1. tetragonal Cu2HfSc (space group P4/mmm): GGA-PBEsol density of states within about 0.4 eV of the Fermi level 0.984 states/eV per atom
2. trigonal ordered Hf0.5Zr0.25Ti0.25Se2 (space group P-3m1), Se-site Bi (site 3 of 4), x_Bi = 12.5%: r2SCAN meta-GGA density of states within about 0.4 eV of the Fermi level 0.239 states/eV per atom
3. orthorhombic NiPdCoFe3 (space group Amm2), Pd-site Pt, x_Pt = 25%: DFT-LDA density of states within about 0.4 eV of the Fermi level 1.003 states/eV per atom, spin polarisation near the Fermi level -46.63 %, net spin moment of the cell 42.03 μB, largest spin moment on one atom 2.752 μB
4. TiHfCN (space group R3m), Mo substituting for Hf, 1 in 7: r2SCAN meta-GGA density of states within about 0.4 eV of the Fermi level 0.246 states/eV per atom
5. rock-salt HfN (space group Fm-3m): DFT-LDA density of states within about 0.4 eV of the Fermi level 0.282 states/eV per atom
6. tetragonal iron(II,III) oxide (Fe3O4) (space group I4_1/amd), Fe-site Cu (4-fold site), substitution level 1/12: GGA-PBEsol density of states within about 0.4 eV of the Fermi level 0.655 states/eV per atom, spin polarisation near the Fermi level -20.09 %, net spin moment of the cell 20.35 μB, largest spin moment on one atom 3.490 μB
7. cubic NbPbO3 (space group Pm-3m): DFT-LDA density of states within about 0.4 eV of the Fermi level 0.375 states/eV per atom, shear modulus (Hill average) 44.39 GPa, Young's modulus (Hill average) 124.5 GPa, elastic constant C11 392.6 GPa, elastic constant C12 124.3 GPa, elastic constant C44 16.40 GPa
8. monoclinic Ti3LaSi4 (space group Pm): MS2 density of states within about 0.4 eV of the Fermi level 0.592 states/eV per atom
9. Ti2ZrCN2 (space group I4mm), S substituting for N (next to 2 Ti and 4 Zr), 1 in 10: GGA-PBEsol density of states within about 0.4 eV of the Fermi level 0.329 states/eV per atom
10. cubic spinel V2CoO4, neutral O vacancy, supercell size: 28 atoms: GGA-PBEsol (remark: doubtful) density of states within about 0.4 eV of the Fermi level 0.812 states/eV per atom, spin polarisation near the Fermi level -37.53 %, largest spin moment on one atom 2.123 μB
11. cubic Cu2Na (space group Fd-3m): optB88-vdW density of states within about 0.4 eV of the Fermi level 0.277 states/eV per atom
12. B20 manganese monosilicide: DFT-LDA density of states within about 0.4 eV of the Fermi level 0.919 states/eV per atom, spin polarisation near the Fermi level -9.90 %, largest spin moment on one atom 0.715 μB [experimental value: ordered moment = 0.4 μB (cubic B20, for Mn, 0 K)]
13. orthorhombic W3TaSe8 (space group Pmm2): DFT-LDA density of states within about 0.4 eV of the Fermi level 0.263 states/eV per atom
14. Ag2MnSiO4 (space group P-3m1), under +3% of biaxial strain in the (0001) plane (on the ordered crystal's own axes): DFT-LDA density of states within about 0.4 eV of the Fermi level 0.231 states/eV per atom, spin polarisation near the Fermi level -53.39 %, largest spin moment on one atom 2.567 μB
15. Al2Cu (space group P-3m1), neutral Al vacancy, under +2% of biaxial strain in the (0001) plane ({111} on the underlying cubic axes), 27-atom cell: GGA-PBE (remark: doubtful) density of states within about 0.4 eV of the Fermi level 0.359 states/eV per atom
16. trigonal In3PSb2 (space group P3m1), In-site Sn (next to 4 Sb), substitution level 1/12: optB88-vdW density of states within about 0.4 eV of the Fermi level 0.121 states/eV per atom